compound & space group & case & functional & remark & result & experiment \\
\hline
ordered Si0.5Ge0.25Sn0.25 & P3m1 & - & DFT (PBEsol) & - & formation enthalpy 0.1 eV/atom & - \\
berlinite AlPO4 & P3121 & - & DFT (r2SCAN) & - & electron effective mass 0.51 m_0 & - \\
MgO & Fm-3m & (110) surface, 18.0 Å film & DFT (PBE) & - & average nearest-neighbor distance ⟨dNN⟩ 2.088 Å; slab thickness between the outermost nuclei 16.45 Å; shortest interatomic distance 2.019 Å & - \\
Cr2Rb3Cl9 & P63/mmc & Cr-site W (WCr), site fraction 1/4 & DFT (r2SCAN) & doubtful & total magnetic moment per cell 6 μ_B & - \\
Al2Ga & P-3m1 & Ga-site Zn (ZnGa), site fraction 1/9 & PET-MAD-S 1.6 (machine-learned potential) & - & energy of substitution -0.1 eV & - \\
willemite-II Si3N4 & I-43d & - & HSE06+D3(BJ) & - & calculated width of the largest electronic gap close to EF 5.488 eV; calculated HOMO-LUMO gap 5.488 eV & Si3N4 (amorphous): band gap = 5.0 eV (stoichiometric) \\
ordered Mo0.25W0.75S2 & R3m & nanosheet, 1L nanosheet & DFT (PBEsol) & - & electron affinity χ 4.0 eV & - \\
(1 0 0)-oriented Pb3SSeTe surface & I4mm & film thickness 4.4 Å & DFT (PBE) & - & calculated electronic band gap 1.3 eV & - \\
BN & P-6m2 & nanosheet, 2-layer & HSE03 & - & calculated electronic band gap 5.5 eV & BN (P-6m2): optical gap = 5.83 eV (film, 1 layer, UV-vis absorption) \\
W2NbTaSi8 & P-1 & - & PET-MAD-S 1.6 (machine-learned potential) & - & V/N 14 Å^3/atom & - \\
AgCuS & Cmcm & (010) surface, 6.7 Å film & vdW-DF-cx & - & calculated Eg (direct) 1.485 eV & bulk AgCuS (room-temperature orthorhombic (beta), Cmc21): band gap = 0.9 eV (optical diffuse reflectance) \\
(0 0 1)-oriented TiCu4S4 surface & I-42m & film thickness 5.2 Å & DFT (PBEsol) & - & electron affinity χ 4.3 eV & - \\
Ga4In2P2Sb3As & P1 & - & PET-OMAD-S (machine-learned potential) & - & formation enthalpy -0.2 eV/atom & - \\
(10-11)-oriented CuNi2Co2 surface & R-3m & film thickness 8.5 Å & DFT (LDA) & - & average DOS within approximately ±0.2 eV of the Fermi level 1.245 states/eV per atom; spin polarization P close to the Fermi level -72.18 %; maximum local spin moment 1.779 μ_B & - \\
(0 0 1)-oriented rutile GeO2 surface & - & film thickness 8.7 Å & DFT (PBEsol) & doubtful: it includes the strain energy of another functional's geometry & surface energy σ 2.3 J/m2 & - \\
BP & P-6m2 & neutral B-on-P antisite (site 2 of 2), 36-atom cell, P-rich & DFT (PBE) & doubtful: it includes the strain energy of another functional's geometry & formation energy 2.3 eV & - \\
V2Nb3CN4 & Amm2 & N-site B (B_N) (site 2 of 4), 25% B doping & DFT (PBEsol) & - & average DOS within approximately ±0.4 eV of the Fermi level 0.546 states/eV per atom & - \\
ordered Sb2Se0.5Te2.5 & C2/m & - & PBEsol+D3 & doubtful: it includes the strain energy of another functional's geometry & formation enthalpy -0.1 eV/atom & - \\
LaCuOSe & P4/nmm & (100) surface, 4.0 Å film & DFT (r2SCAN) & - & electron affinity χ 2.6 eV & - \\
WNbSe3Te & P3m1 & Nb-site Ta (TaNb), site fraction 1/4 & PET-OMat-S (machine-learned potential) & doubtful: it includes the strain energy of another functional's geometry & energy of substitution 0.2 eV & - \\
Al5GaP4Sb2 & P1 & Sb-site S (SSb) (next to 4 Al), site fraction 1/4 & PBEsol+D3 & - & calculated width of the largest electronic gap close to EF 0.659 eV; calculated HOMO-LUMO gap 0.000 eV & - \\
Mg5Ge & R32 & Cd substituting for Mg (next to 3 Ge and 9 Mg), 1 in 20 & DFT (PBE) & - & lattice constant a 5.459 Å; unit-cell edge length c 14.99 Å; mean distance between the dopant and its 12 nearest neighbours 3.149 Å; ΔV/V (per-atom volumes) 0.194 % & - \\
(0001)-oriented CO2 surface & P3121 & film thickness 6.1 Å & PBE0@PBE & - & ionization potential 11.0 eV & - \\
Co21Mn2B6 & Fm-3m & Co-site Fe (FeCo) (12-fold site), site fraction 1/21 & DFT (PBEsol) & - & lattice constant a 10.28 Å; mean distance between the dopant and its 12 nearest neighbours 2.470 Å; ΔV/V (per-atom volumes) 0.400 % & - \\